tetragonal Zr₄Mn₅Co₇Ir₄ (space group I-4) by r²SCAN → largest atomic magnetic moment 3.81 μ_B, spontaneous magnetization 1.21 T, magnitude of the spin polarisation P at the Fermi energy 56 %, lowest energy among non-FM spin configurations, referenced to FM 40 meV per magnetic atom
cubic Ti₃TlH₃ (space group Pm-3n) by r²SCAN → largest atomic magnetic moment 0.31 μ_B, spontaneous magnetization 0.26 T, magnitude of the spin polarisation P at the Fermi energy 22 %, lowest energy among non-FM spin configurations, referenced to FM 12 meV per magnetic atom
Cr3O4F2 (space group P42/mnm) by r2SCAN+rVV10 → largest atomic magnetic moment 2.27 μ_B, spontaneous magnetization 1.04 T, magnitude of the spin polarisation P at the Fermi energy 100 %, lowest energy among non-FM spin configurations, referenced to FM 39 meV per magnetic atom
rhombohedral MgFe₂PdO₆ (space group R3) by r2SCAN+U → largest atomic magnetic moment 3.92 μ_B, spontaneous magnetization 0.00 T, lowest energy among non-FM spin configurations, referenced to FM -19 meV per magnetic atom
monoclinic molybdenum oxydichloride (space group C2/m) by r2SCAN+rVV10 → largest atomic magnetic moment 0.33 μ_B, spontaneous magnetization 0.00 T, magnitude of the spin polarisation P at the Fermi energy 0.0 %, lowest energy among non-FM spin configurations, referenced to FM -4 meV per magnetic atom
orthorhombic Ba₄CuO₅ (space group Immm) by r²SCAN → largest atomic magnetic moment 0.42 μ_B, spontaneous magnetization 0.00 T, lowest energy among non-FM spin configurations, referenced to FM -54 meV per magnetic atom
Cr2F5 (space group C2/m) by r2SCAN+U → largest atomic magnetic moment 2.91 μ_B, spontaneous magnetization 0.00 T, lowest energy among non-FM spin configurations, referenced to FM -75 meV per magnetic atom; vs measured: Cr2F5 (C2/c): ordered moment 3.59 μB (for Cr, 2 K, neutron powder diffraction)
Na2OsTaO6 (space group P21/c) by r2SCAN+rVV10 → largest atomic magnetic moment 1.22 μ_B, spontaneous magnetization 0.00 T, magnitude of the spin polarisation P at the Fermi energy 0.0 %, lowest energy among non-FM spin configurations, referenced to FM -168 meV per magnetic atom
RbGd2MnO5 (space group P4/mbm) by PBE → largest atomic magnetic moment 6.78 μ_B, spontaneous magnetization 0.91 T, lowest energy among non-FM spin configurations, referenced to FM -21 meV per magnetic atom
Eu3Y4Rh4Te5 (space group R-3m) by PBE → largest atomic magnetic moment 6.82 μ_B, spontaneous magnetization 0.18 T, magnitude of the spin polarisation P at the Fermi energy 1 %
trigonal Co₆Ga₂Se₇S₂ (space group P31m) by r²SCAN → largest atomic magnetic moment 2.27 μ_B, spontaneous magnetization 0.00 T, lowest energy among non-FM spin configurations, referenced to FM -175 meV per magnetic atom
tetragonal Sr₂MnAlAsO₃ (space group P4/nmm) by r²SCAN → largest atomic magnetic moment 3.67 μ_B, spontaneous magnetization 0.00 T
rhombohedral Mn₅O₈ (space group R-3m) by r2SCAN+U → largest atomic magnetic moment 3.83 μ_B, spontaneous magnetization 0.84 T, magnitude of the spin polarisation P at the Fermi energy 100 %, lowest energy among non-FM spin configurations, referenced to FM -7 meV per magnetic atom; vs measured: Mn5O8 (C2/m): ordered moment 2.4 μB (for Mn, 9 K, neutron powder diffraction)
hexagonal Ca₂ScAl₃ (space group P6₃/mmc) by r²SCAN → largest atomic magnetic moment 0.12 μ_B, spontaneous magnetization 0.04 T, magnitude of the spin polarisation P at the Fermi energy 38 %, lowest energy among non-FM spin configurations, referenced to FM 6 meV per magnetic atom
tetragonal Fe₄Ni₅Ge₃ (space group P4/mmm) by r²SCAN → largest atomic magnetic moment 2.79 μ_B, spontaneous magnetization 0.93 T, magnitude of the spin polarisation P at the Fermi energy 21 %, lowest energy among non-FM spin configurations, referenced to FM 8 meV per magnetic atom
Li6Mn5O8 (space group C2) by r²SCAN → largest atomic magnetic moment 3.79 μ_B, spontaneous magnetization 0.00 T, lowest energy among non-FM spin configurations, referenced to FM -231 meV per magnetic atom